Calculated properties

zinc-blende AlAs (space group #216), under biaxial strain of -1.5% in the (001) plane by DFT (LDA) -> calculated minimum vertical band gap 2.168 eV; vs experiment: unstrained AlAs (F-43m): smallest direct gap 3.13 eV (Gamma-Gamma)
ordered In0.5Al0.5N (space group #166), shear strain of +3.38% between the [1-100] and [0001] directions by DFT-PBEsol -> average nearest-neighbour interatomic distance 2.110 Å, minimum first-shell distance around N 2.067 Å, maximum distance from N to its first-shell neighbors 2.306 Å
CaF2-type CoSi2, +1.5% [001] uniaxial strain, lateral dimensions fixed by DFT-PBEsol -> average nearest-neighbour interatomic distance 2.312 Å, minimum first-shell distance around Si 2.312 Å, maximum distance from Si to its first-shell neighbors 2.312 Å
W2MoC3 (space group P-6m2) by DFT (r2SCAN) -> ρ_0λ within the basal plane 20.91 10⁻¹⁶ Ω m², ρ × λ parallel to the c axis 27.94 10⁻¹⁶ Ω m², ν_H 0.212, longitudinal wave velocity of the polycrystalline aggregate 7.555 km/s, aggregate shear-wave velocity V_S 4.566 km/s, Debye temperature derived from elastic moduli 688.6 K
α-Ti (space group P63/mmc) by PW91 -> density of states within about 0.2 eV of the Fermi energy 1.105 states/eV per atom, Fermi velocity averaged over the Fermi surface 2.683 10⁵ m/s, isotropically averaged Drude plasma energy 3.844 eV, ω_p (basal plane) 3.807 eV, Drude plasma frequency for light polarized along c 3.917 eV, (ρλ)_avg over directions 11.65 10⁻¹⁶ Ω m²; vs experiment: plasma energy 2.52 eV (Drude fit by eye to infrared optical constants)
ordered Mg0.5Zn0.5O (space group #123), shear strain of +4.5% between the [001] and [100] directions by DFT (r2SCAN) -> calculated energy gap 2.29 eV; vs experiment: Mg0.5Zn0.5O (alloy): band gap 4.5 eV (film)
TiAl (space group #187), superlattice with 3/3 periodicity by DFT-PBE -> density of states within about 0.4 eV of the Fermi energy 0.946 states/eV per atom
ordered InSe0.5S0.5 (space group #160) by PBEsol+D3(BJ) -> calculated energy gap 0.56 eV
WTiC (space group #160) by DFT (r2SCAN) -> density of states within about 0.2 eV of the Fermi energy 0.650 states/eV per atom, Fermi velocity averaged over the Fermi surface 2.601 10⁵ m/s
L12 Ni3Sn by DFT-PBEsol (remark: without LO-TO splitting) -> highest-frequency Γ mode without LO–TO splitting 262 cm-1
Heusler YCu2In by PET-OMAD-S (machine-learned potential) -> E_f -0.35 eV per atom
ZrMoGe2 (space group #166), at the lattice parameters of ZrTaGe2 by DFT-PBE -> calculated energy gap 0.00 eV
HfNbN2 (space group #187), at the lattice parameters of HfWN2 by DFT-PBEsol -> ρ_0λ within the basal plane 10.22 10⁻¹⁶ Ω m², ρ × λ parallel to the c axis 24.34 10⁻¹⁶ Ω m²
Sc4SeN3 (space group #221) by PET-OMAD-S (machine-learned potential) (remark: doubtful: the cell and its end members may not have kept one structure) -> energy of mixing ΔE_mix (reference states: ScSe and ScN, both in space group Fm-3m) 437.6 meV atom⁻¹
Os (space group P63/mmc), at 1.5 GPa by DFT-PBEsol -> electrical resistivity at 300 K 6.8 μΩ·cm; vs experiment: Os (hcp, P63/mmc) at ambient pressure: resistivity 9.5 μΩ cm (273 K)
ordered Ge0.5Si0.5C (space group #160), under biaxial strain of -1.2% in the (11-20) plane by SevenNet-l3i5 (machine-learned potential) -> mean atomic volume 11.8 Å^3/atom
Zn4S3Se (space group P-43m) by PET-OMat-S (machine-learned potential) -> mean atomic volume 21.0 Å^3/atom
B2 MgAu by DFT-PBE -> density of states within about 0.2 eV of the Fermi energy 0.280 states/eV per atom, Fermi velocity averaged over the Fermi surface 12.99 10⁵ m/s, isotropically averaged Drude plasma energy 8.696 eV, (ρλ)_avg over directions 8.934 10⁻¹⁶ Ω m²
HfAl2 (space group #139) by DFT-PBEsol -> electrical resistivity at 300 K 17.3 μΩ·cm
ordered Si0.5Ge0.5 (space group #164), +2.4% axial strain in the [0001] direction by Tersoff (force field) -> strain energy E_s 5.943 meV atom⁻¹, longitudinal stress in uniaxial tension (+) or compression (−) 3.714 GPa
NbCu (space group #194) by DFT-PBEsol -> ρ × λ parallel to the c axis 24.78 10⁻¹⁶ Ω m², ν_H 0.401, longitudinal wave velocity of the polycrystalline aggregate 5.144 km/s, aggregate shear-wave velocity V_S 2.095 km/s, Debye temperature derived from elastic moduli 280.1 K
body-centered cubic Mo, under 5 GPa pressure by DFT (r2SCAN) -> electron-phonon mass enhancement parameter λ 0.413, mean free path l_e of conduction electrons at room temperature 13.75 nm; vs experiment: Mo (Im-3m) at ambient pressure: electron–phonon coupling constant 0.41 (by McMillan's formula, inverted McMillan formula from Tc and the Debye temperature)
NbAs (space group #109) by DFT (LDA) -> calculated energy gap 0.00 eV; vs experiment: band gap 0 eV (a metal, no gap)
zinc-blende ZnSe, under biaxial strain of +2% in the (001) plane by PBEsol on HSE06 bands+SOC -> orientation-averaged electron mobility at room temperature 762.2 cm2/V·s, mean mobility of electrons parallel to the strained plane at room temperature 761.2 cm2/V·s, 300 K electron mobility, perpendicular to the plane of strain 764.3 cm2/V·s, directionally averaged hole mobility at room temperature 99.76 cm2/V·s, average hole mobility in the strained plane at room temperature 82.15 cm2/V·s, hole drift mobility perpendicular to the plane of strain (T = 300 K) 135.0 cm2/V·s; vs experiment: ZnSe (F-43m): hole mobility 28 cm²/(V s) (300 K, undoped); unstrained ZnSe (F-43m): electron mobility 540 cm²/(V s) (300 K, drift mobility, purest material)